Compound, Space group, System, experiment, Functional, Remark, Result
MgPbF6, R-3, -, "a = 5.25, c = 13.96 Å (diffraction)", r2SCAN, -, lattice parameter c 14.16 Å; density 5.220 g/cc; ⟨d_NN⟩ 1.994 Å
BaPd2Zn, #166, -, -, r2SCAN, doubtful: two programs disagree under PBEsol, lattice parameter c 16.38 Å
tungstia (WO3), #129, ε_biax = -2.4% in the (100) plane, "unstrained WO3 (P21/c): density 7.16 g/cm³; unstrained WO3 (α (tetragonal), P4/nmm): a = 5.25, c = 3.915 Å (phase stable 720 to 900 C)", HSE06, -, lattice parameter c 3.884 Å; density 7.144 g/cc; ⟨d_NN⟩ 1.807 Å; shortest W–X distance (X in the first shell) 1.732 Å; longest W bond length in the first coordination shell 1.881 Å; out-of-plane strain normal to (100) 1.981 %
Ga2NP, #156, ε_biax = -1.2% in the (10-10) plane, -, PBEsol, -, lattice parameter c 5.772 Å; density 5.003 g/cc; ⟨d_NN⟩ 2.051 Å; shortest Ga–X distance (X in the first shell) 1.944 Å; longest Ga bond length in the first coordination shell 2.332 Å; out-of-plane strain normal to (10-10) 1.000 %
chalcopyrite CdSnAs2, I-42d, -0.5% biaxial strain in the (100) plane, "unstrained CdSnAs2 (chalcopyrite, I-42d): a = 6.093, c = 11.936 Å (300 K), density 5.72 g/cm³", r2SCAN, -, lattice parameter c 11.97 Å; density 5.599 g/cc; ⟨d_NN⟩ 2.630 Å; shortest As–X distance (X in the first shell) 2.621 Å; longest As bond length in the first coordination shell 2.654 Å; out-of-plane strain normal to (100) 0.561 %
CdSiP2, I-42d, +1.5% uniaxial strain along [100], "unstrained CdSiP2 (chalcopyrite, I-42d): density 4 g/cm³; unstrained CdSiP2 (tetragonal, I-42d): a = 5.678, c = 10.423 Å", HSE06, -, lattice parameter c 10.41 Å; density 3.937 g/cc; ⟨d_NN⟩ 2.336 Å; shortest Si–X distance (X in the first shell) 2.255 Å; longest Si bond length in the first coordination shell 2.260 Å; strain averaged over the two transverse directions -0.505 %
Zn5Se4Te, #119, ε_biax = -1% in the (100) plane, -, HSE06, -, lattice parameter c 28.60 Å; density 5.337 g/cc; ⟨d_NN⟩ 2.481 Å; shortest Te–X distance (X in the first shell) 2.601 Å; longest Te bond length in the first coordination shell 2.608 Å; out-of-plane strain normal to (100) 0.737 %
CuAgCoBr4, #82, +3% [110] uniaxial strain, -, HSE06, -, lattice parameter c 10.83 Å; density 4.379 g/cc; ⟨d_NN⟩ 2.481 Å; shortest Ag–X distance (X in the first shell) 2.732 Å; longest Ag bond length in the first coordination shell 2.736 Å
AlP, P42/mnm, +3% biaxial strain in the (100) plane, unstrained AlP (F-43m): density 2.42 g/cm³, r2SCAN, -, lattice parameter c 4.016 Å; density 2.175 g/cc; ⟨d_NN⟩ 2.393 Å; shortest Al–X distance (X in the first shell) 2.393 Å; longest Al bond length in the first coordination shell 2.421 Å; out-of-plane strain normal to (100) -3.016 %
CuIn3Sb2Te2, #115, -1% [100] uniaxial strain, -, r2SCAN, -, lattice parameter c 12.76 Å; density 5.767 g/cc; ⟨d_NN⟩ 2.736 Å; shortest Cu–X distance (X in the first shell) 2.608 Å; longest Cu bond length in the first coordination shell 2.616 Å; strain averaged over the two transverse directions 0.284 %
Cs4Sn3PbSb4, #156, ε_biax = -1.6% in the (10-10) plane, -, HSE06, -, lattice parameter c 6.949 Å; density 5.316 g/cc; ⟨d_NN⟩ 3.204 Å; shortest Pb–X distance (X in the first shell) 2.992 Å; longest Pb bond length in the first coordination shell 3.020 Å; out-of-plane strain normal to (10-10) 1.258 %
ditungsten nitride (W2N), #194, ε_biax = +1.5% in the (10-10) plane, "unstrained W2N (cubic, Fm-3m): density 17.8 g/cm³ (298 K)", r2SCAN, -, lattice parameter c 10.48 Å; density 17.16 g/cc; ⟨d_NN⟩ 2.181 Å; shortest N–X distance (X in the first shell) 2.181 Å; longest N bond length in the first coordination shell 2.197 Å; out-of-plane strain normal to (10-10) -1.373 %
KAg2SbSe4, I-42m, -1% biaxial strain in the (100) plane, -, r2SCAN, -, lattice parameter c 8.923 Å; density 4.880 g/cc; ⟨d_NN⟩ 2.634 Å; shortest K–X distance (X in the first shell) 3.419 Å; longest K bond length in the first coordination shell 3.419 Å; out-of-plane strain normal to (100) 4.008 %
Cd2STe, P-4m2, +1.2% uniaxial strain along [100], -, r2SCAN, -, lattice parameter c 6.120 Å; density 5.292 g/cc; ⟨d_NN⟩ 2.647 Å; shortest Te–X distance (X in the first shell) 2.804 Å; longest Te bond length in the first coordination shell 2.806 Å; strain averaged over the two transverse directions -0.438 %
kotulskite (palladium monotelluride), #194, +1.2% [1-100] uniaxial strain, "unstrained PdTe (NiAs type, P63/mmc): a = 4.152, c = 5.672 Å (298 K); unstrained PdTe (kotulskite, nickeline type, P63/mmc): density 9.18 g/cm³", r2SCAN, -, lattice parameter c 5.724 Å; density 8.921 g/cc; ⟨d_NN⟩ 2.802 Å; shortest Pd–X distance (X in the first shell) 2.802 Å; longest Pd bond length in the first coordination shell 2.862 Å; strain averaged over the two transverse directions -0.496 %
chalcopyrite ZnSiP2, I-42d, -0.8% uniaxial strain along [100], "unstrained ZnSiP2 (I-42d): density 3.39 g/cm³ (X-ray); unstrained ZnSiP2 (chalcopyrite, I-42d): a = 5.4, c = 10.441 Å (298 K)", r2SCAN, -, lattice parameter c 10.48 Å; density 3.431 g/cc; ⟨d_NN⟩ 2.278 Å; shortest Zn–X distance (X in the first shell) 2.357 Å; longest Zn bond length in the first coordination shell 2.358 Å; strain averaged over the two transverse directions 0.243 %
InFeF6, #2, -, -, HSE06, -, lattice parameter c 5.599 Å; density 3.949 g/cc; ⟨d_NN⟩ 1.950 Å; shortest F–X distance (X in the first shell) 1.932 Å; longest F bond length in the first coordination shell 2.076 Å
lithium orthophosphate (Li3PO4), #164, -, -, r2SCAN+D3(BJ), doubtful: two programs disagree under rVV10, lattice parameter c 4.931 Å
InGa5Sb6, #156, ε_biax = -3% in the (10-10) plane, -, r2SCAN, -, lattice parameter c 21.02 Å; density 5.768 g/cc; ⟨d_NN⟩ 2.625 Å; shortest In–X distance (X in the first shell) 2.728 Å; longest In bond length in the first coordination shell 2.767 Å; out-of-plane strain normal to (10-10) 1.966 %
Ag8SF6, #148, ε_biax = +1.5% in the (10-10) plane, -, r2SCAN, -, lattice parameter c 10.04 Å; density 6.989 g/cc; ⟨d_NN⟩ 2.209 Å; shortest Ag–X distance (X in the first shell) 2.175 Å; longest Ag bond length in the first coordination shell 2.299 Å; out-of-plane strain normal to (10-10) -2.523 %
scheelite-type lutetium vanadate, #88, ε_biax = -0.5% in the (110) plane, "LuVO4 (zircon-type, I41/amd): density 6.266 g/cm³ (single crystal, 296 K, X-ray density, single-crystal X-ray diffraction)", r2SCAN, -, lattice parameter c 10.94 Å; density 7.131 g/cc; ⟨d_NN⟩ 1.818 Å; shortest V–X distance (X in the first shell) 1.720 Å; longest V bond length in the first coordination shell 1.726 Å; out-of-plane strain normal to (110) 0.478 %
K2TlAsCl6, R3, -, -, HSE06, doubtful: the cell may not be fully relaxed, lattice parameter c 19.43 Å; shortest As–X distance (X in the first shell) 2.501 Å; longest As bond length in the first coordination shell 2.514 Å
BeCdO2, #122, +1% [100] uniaxial strain, -, r2SCAN, -, lattice parameter c 7.610 Å; density 6.092 g/cc; ⟨d_NN⟩ 1.805 Å; shortest Cd–X distance (X in the first shell) 2.229 Å; longest Cd bond length in the first coordination shell 2.234 Å; strain averaged over the two transverse directions -0.451 %
B8 baria, -, ε_biax = +1% in the (10-10) plane, "unstrained BaO (halite, Fm-3m): density 6.09 g/cm³ (calculated from molar volume)", r2SCAN, -, lattice parameter c 6.681 Å; density 6.134 g/cc; ⟨d_NN⟩ 2.734 Å; shortest O–X distance (X in the first shell) 2.734 Å; longest O bond length in the first coordination shell 2.761 Å; out-of-plane strain normal to (10-10) -0.875 %